DFT results

Ag2Au6Al in Immm, orthorhombic
functional: HSE
computed VBM–CBM gap: 0.00 eV

ZrCuGeAs in P4/nmm, tetragonal, (100) facet, 7.4 Å film
functional: r²SCAN
computed VBM–CBM gap: 0.00 eV

AgS2 in Fmmm, orthorhombic
functional: r2SCAN+D3(BJ)
computed VBM–CBM gap: 0.00 eV

RuPt in P4/nmm, (110) surface, 3.8 Å film
functional: PBEsol+DMFT
computed VBM–CBM gap: 0.00 eV

Au8Ag3Ga2 in Cmmm, orthorhombic, (110) facet, 20.9 Å film
functional: HSE
computed VBM–CBM gap: 0.00 eV

LaVO4 in I41/a, tetragonal, (001) facet, 5.9 Å film
functional: HSE
computed VBM–CBM gap: 5.01 eV
measured: bulk LaVO4 (monoclinic monazite, P21/c): band gap = 3.5 eV (powder)

VPt5Ni6 in Immm, orthorhombic, (001) facet, 11.3 Å film
functional: HISS
computed VBM–CBM gap: 0.00 eV

CrRh2 in I4/mmm, tetragonal, (101) facet, 12.9 Å film
functional: vdW-DF-C09
computed VBM–CBM gap: 0.00 eV

BaLaNO in Pca21, orthorhombic, (100) facet, 11.1 Å film
functional: GGA-PBEsol
computed VBM–CBM gap: 0.75 eV

Pb2Cd2S3Te in Cm, monoclinic, (010) facet, 10.2 Å film
functional: HSEsol+SOC
remark: doubtful: the cells may differ in a second way, such as a distortion that only some of them made, so their differences needn't come from the stated change
computed VBM–CBM gap: 1.42 eV

Ti2Ag3AuGa2 in P4mm
functional: HSE
computed VBM–CBM gap: 0.00 eV

InGa3AsSb3 in Cm, monoclinic, (010) facet, 13.8 Å film
functional: r²SCAN
computed VBM–CBM gap: 0.00 eV

EuCd2Sb2 in P-3m1, (0001) surface, 7.4 Å film
functional: HSE
remark: doubtful
computed VBM–CBM gap: 1.07 eV
measured: bulk EuCd2Sb2 (P-3m1): band gap = 0.52 eV (4 K, infrared transmission edge)

MgCd4S5 in R3m, rhombohedral, (11-20) facet, 8.2 Å film
functional: GGA-PBEsol
computed VBM–CBM gap: 1.88 eV

WMo2Ge4Si2 in Fmm2, (010) surface, 12.1 Å film
functional: HSE
computed VBM–CBM gap: 0.00 eV

Hf6Sb2As in P-62m, hexagonal, (10-10) facet, 19.4 Å film
functional: HSE
computed VBM–CBM gap: 0.00 eV

Sc3Pt2Ga3, (10-10) slab, about 12 Å thick (on the ordered crystal's own axes)
functional: BEEF-vdW
computed VBM–CBM gap: 0.00 eV

RuNiSi in Pnma, (001) surface, 10.4 Å film
functional: HSE12s
computed VBM–CBM gap: 0.00 eV

SrCaCr2O8 in C2/m, monoclinic
functional: MVS
computed VBM–CBM gap: 2.99 eV

Mo2PtC in P-3m1, trigonal, (10-10) facet, 5.0 Å film
functional: HSE
computed VBM–CBM gap: 0.00 eV

NaCuHgGeS4 in C2
functional: HSE
computed VBM–CBM gap: 1.61 eV

In3P2As in C2, monoclinic
functional: HSEsol
computed VBM–CBM gap: 0.91 eV

BaAg4Sb2 in P42/mnm, tetragonal
functional: HISS
computed VBM–CBM gap: 0.00 eV

CaPdP in Amm2, orthorhombic
functional: r²SCAN
computed VBM–CBM gap: 0.00 eV

VMoP2 in P-3m1, (10-10) surface, 5.4 Å film
functional: MS1
computed VBM–CBM gap: 0.00 eV

CrRu5 in Cm, (010) surface, 5.3 Å film
functional: r²SCAN
computed VBM–CBM gap: 0.00 eV

CoAl3 in P42/mnm, tetragonal, (100) facet, 6.2 Å film
functional: LDA
computed VBM–CBM gap: 0.00 eV

CrCoP in Pnma, orthorhombic, (010) facet, 3.5 Å film
functional: PBEsol+DMFT
computed VBM–CBM gap: 0.00 eV

TaRh2Ga in P4/mmm, (110) surface, 8.1 Å film
functional: HSE
computed VBM–CBM gap: 0.00 eV

PtAu3 in P4/mmm, tetragonal
functional: r²SCAN
computed VBM–CBM gap: 0.00 eV

InAl2NAs2 in P1, triclinic
functional: mBEEF
computed VBM–CBM gap: 0.00 eV

HfO2 in Pmn21, orthorhombic, (010) facet, 10.2 Å film
functional: HSE
computed VBM–CBM gap: 5.38 eV
measured: bulk HfO2 (monoclinic, P21/c): band gap = 5.8 eV